First-principles data

We ran TPSSh on CsKH2I4 (I422) and found that its computed direct band gap is 4.666 eV.

We ran PET-OMAD-S+D3(BJ) (machine-learned potential) on trigonal HgCd<sub>5</sub>S<sub>4</sub>Se<sub>2</sub> (P3m1, no. 156) and found that its lowest zone-center optical phonon frequency (negative if imaginary) is 18.31 cm^-1, its Tr(κ<sub>L</sub>)/3 at 300 K is 2.408 W/m·K, its lattice thermal conductivity perpendicular to the c axis at 300 K is 2.778 W/m·K, its lattice contribution to the c-axis thermal conductivity at 300 K is 1.668 W/m·K and its mean phonon thermal conductivity κ<sub>ph</sub> at 300 K, excluding phonon-isotope scattering is 2.451 W/m·K.

We ran PET-OMat-S (machine-learned potential) on monoclinic Ag<sub>2</sub>NaKC<sub>4</sub>N<sub>4</sub> (P2/m, no. 10) and found that its lowest zone-center optical phonon frequency (negative if imaginary) is 27.55 cm^-1.

When cubic Pb<sub>6</sub>SiO<sub>8</sub> (F-43m, no. 216) is calculated with DFT-PBEsol, the formation energy from the elements is -1.47 eV per atom.

We ran DFT-r2SCAN on monoclinic Ga<sub>2</sub>InY<sub>3</sub>La<sub>3</sub>Ge<sub>3</sub> (C2, no. 5) (+3% biaxial strain in the (001) plane, other dimensions held) and found that its average nearest-neighbor distance ⟨d<sub>NN</sub>⟩ is 2.931 Å, its shortest Ge nearest-neighbour distance is 2.696 Å and its largest Ge–ligand distance in the first coordination shell is 2.845 Å.

When tetragonal AlKSiO<sub>4</sub> (I-4, no. 82) (+3.6% biaxial strain in the (110) plane) is calculated with DFT-r2SCAN, the E<sub>strained</sub> − E<sub>unstrained</sub> is 13.20 meV atom⁻¹ and the mean in-plane stress (negative in compression) is 3.688 GPa.

We ran DFT-HSE06 on tetragonal ZnSiBi<sub>2</sub> (I-42d, no. 122) and found that its volume is 30.6 A^3/atom.

When Cu3Sn (P63/mmc) is calculated with OFR2, the volume is 13.9 A^3/atom. In experiments on Cu3Sn (Cmcm), the volume is 14.28 Å³/atom (293 K, diffraction).

We ran MACE-MPA-0 (machine-learned potential) on orthorhombic intermetallic FeMnPt<sub>3</sub>Ni<sub>4</sub> (Imm2, no. 44) and found that its speed of sound (shear waves, polycrystal) is 2.563 km s⁻¹ and its Debye temperature (elastic) is 362.4 K.

When orthorhombic GaInPSb (Pmm2, no. 25) is calculated with DFT-r2SCAN, the volume is 27.2 A^3/atom.

When SrCuZn2Sn (Imm2) is calculated with DFT-PBEsol, the formation energy from the elements is -0.27 eV per atom.

We ran sX-LDA on tetragonal PbSnSe<sub>2</sub> (lead tin selenide) (P4/mmm, no. 123) (-0.8% biaxial strain in the (001) plane) and found that its E<sub>strained</sub> − E<sub>unstrained</sub> is 1.846 meV atom⁻¹ and its mean in-plane stress (negative in compression) is -1.291 GPa.

When tetragonal Al<sub>2</sub>AsSb (P-4m2, no. 115) (-1.2% biaxial strain in the (001) plane) is calculated with DFT-HSE06, the volume is 25.6 A^3/atom.

When trigonal GaBAsSb (P3m1, no. 156) is calculated with HISS, the computed E<sub>gap</sub> is 0.00 eV.

When tetragonal Ca<sub>4</sub>SnP (calcium tin phosphide) (P4/mmm, no. 123) is calculated with DFT (LDA), the average DOS within approximately ±0.2 eV of the Fermi level is 0.435 states/eV per atom.

We ran r2SCAN+D3(BJ) on monoclinic Bi<sub>4</sub>O<sub>2</sub>S<sub>2</sub>TeSe (Cm, no. 8) and found that its ρ<sub>calc</sub> is 7.508 g/cc, its average nearest-neighbor distance ⟨d<sub>NN</sub>⟩ is 2.445 Å, its lattice constant a is 11.56 Å, its cell length b is 4.180 Å, its c is 10.75 Å and its interaxial angle β in the conventional cell is 104.2 deg.